First-principles data

r2SCAN meta-GGA gives MgZnO2 (Cm) (+1.2% uniaxial strain along [010]) a cell length a of 10.68 Å, a lattice parameter b of 3.271 Å, a length of lattice vector c of 8.974 Å, a theoretical density of 4.259 g/cm^3, a mean nearest-neighbor separation of 1.968 Å and a smallest first-neighbour distance of zinc of 1.977 Å.

DFT-LDA gives ordered Hf0.75Zr0.25O2 (#12) a cell length a of 9.578 Å, a lattice parameter b of 6.383 Å, a length of lattice vector c of 4.789 Å, a theoretical density of 8.560 g/cm^3, a mean nearest-neighbor separation of 2.066 Å and a lattice angle β of the conventional cell of 90.07 deg.

DFT (PBE) gives Ga2O3 (Ia-3) (at 10 GPa) a cell length a of 9.261 Å, a theoretical density of 6.271 g/cm^3, a mean nearest-neighbor separation of 1.938 Å, a smallest first-neighbour distance of oxygen of 1.932 Å, a longest O–neighbour distance in the first coordination sphere of 2.035 Å and a volumetric strain of -4.847 %. Measurements on Ga2O3 (Ia-3) find a = 9.255 Å (film, X-ray diffraction). Measurements on Ga2O3 (corundum, R-3c) at ambient pressure find a density of 6.44 g/cm³ (calculated from unit cell).

DFT (PBEsol) predicts that Pr2CuO4 (I4/mmm) has a cell length a of 3.911 Å, a length of lattice vector c of 11.70 Å, a theoretical density of 7.596 g/cm^3 and a mean nearest-neighbor separation of 2.158 Å. Experimentally, it has a = 3.96, c = 12.236 Å (298 K, X-ray powder diffraction).

DFT (PBEsol) predicts that ordered Sn0.5Ge0.5 (#44) ((100) in-plane biaxial strain of +1.2%) has a cell length a of 4.275 Å, a lattice parameter b of 4.376 Å, a length of lattice vector c of 31.02 Å, a theoretical density of 5.476 g/cm^3, a mean nearest-neighbor separation of 2.622 Å and a smallest first-neighbour distance of germanium of 2.536 Å.

DFT (PBE) gives Ca2SiCO6 (R32) (-1.2% biaxial strain in the (0001) plane) a cell length a of 5.201 Å, a length of lattice vector c of 17.21 Å, a theoretical density of 2.671 g/cm^3, a mean nearest-neighbor separation of 1.619 Å, a smallest first-neighbour distance of carbon of 1.304 Å and a longest C–neighbour distance in the first coordination sphere of 1.304 Å.

DFT (PBE) predicts that CrSb3Sm (#57) has a cell length a of 12.96 Å, a lattice parameter b of 6.223 Å and a length of lattice vector c of 6.115 Å.

DFT (PBEsol) gives wurtzite AsB (#186) a cell length a of 3.361 Å, a length of lattice vector c of 5.565 Å, a theoretical density of 5.229 g/cm^3 and a mean nearest-neighbor separation of 2.063 Å. Experiment gives AsB (zincblende, F-43m) a density of 5.22 g/cm³ (300 K).

DFT-LDA gives CoNi3Si8 (#166) a cell length a of 3.770 Å, a length of lattice vector c of 36.90 Å, a theoretical density of 5.042 g/cm^3, a mean nearest-neighbor separation of 2.287 Å, a smallest first-neighbour distance of silicon of 2.253 Å and a longest Si–neighbour distance in the first coordination sphere of 2.660 Å.

r2SCAN meta-GGA predicts that Co2FePd (#139) ((001) in-plane biaxial strain of +2.4%) has a cell length a of 3.749 Å, a length of lattice vector c of 7.120 Å, a theoretical density of 9.294 g/cm^3, a mean nearest-neighbor separation of 2.585 Å, a smallest first-neighbour distance of iron of 2.585 Å and a longest Fe–neighbour distance in the first coordination sphere of 2.651 Å.

DFT (PBE) gives SnSi3CGe3 (Cm) (-1.5% uniaxial strain along [010]) a cell length a of 12.75 Å, a lattice parameter b of 3.732 Å, a length of lattice vector c of 6.834 Å, a theoretical density of 4.487 g/cm^3, a mean nearest-neighbor separation of 2.214 Å and a smallest first-neighbour distance of tin of 2.265 Å.

DFT (PBEsol) predicts that layered LiO2Ti (#166) (uniaxial strain ε = -1.6% along [1-100]) has a cell length a of 2.846 Å, a length of lattice vector c of 14.86 Å, a theoretical density of 4.107 g/cm^3, a mean nearest-neighbor separation of 2.041 Å, a smallest first-neighbour distance of oxygen of 2.030 Å and a longest O–neighbour distance in the first coordination sphere of 2.105 Å. When unstrained LiO2Ti (Fm-3m) is measured, the density is 3.8 g/cm³ (powder, cubic, disordered Li and Ti).